At the GFN1-xTB (tight binding) level, Bi4 Si1 Te7 (P-3m1) (biaxial ε_∥ = +0.75%, (0001) plane) shows a volume of 28.6 Å³ per atom. According to r2SCAN, alpha-Sr2VO4 (I4/mmm) (biaxial ε_∥ = -0.5%, (100) plane) has a volume of 13.0 Å³ per atom. Experiment gives unstrained Sr2VO4 (I4/mmm) a volume of 13.22 Å³/atom (diffraction). At the LDA level, Cd1 Ge1 Se4 Zn1 (I-4) (biaxial ε_∥ = -4.5%, (001) plane) shows a volume of 23.1 Å³ per atom. At the rVV10 level, C7H5Br2NO2 (P-1) (+1% uniaxial deformation along [010]) shows a volume of 12.0 Å³ per atom. Experiment gives unstrained C7H5Br2NO2 (P-1) a volume of 12.35 Å³/atom (293 K, diffraction). At the r2SCAN level, SnZn4Se5 (tin zinc selenide) (I-4m2) shows a volume of 25.2 Å³ per atom. According to PBEsol, MgHg3S2Se2 (R3m) (+2% biaxial strain in the (0001) plane) has a volume of 27.0 Å³ per atom. According to PBEsol, VZnGa2 (I-4m2) (-1.2% uniaxial strain along [001]) has a volume of 14.0 Å³ per atom. At the rev-vdW-DF2 level, FePtSi (P63/mmc) shows a volume of 13.3 Å³ per atom.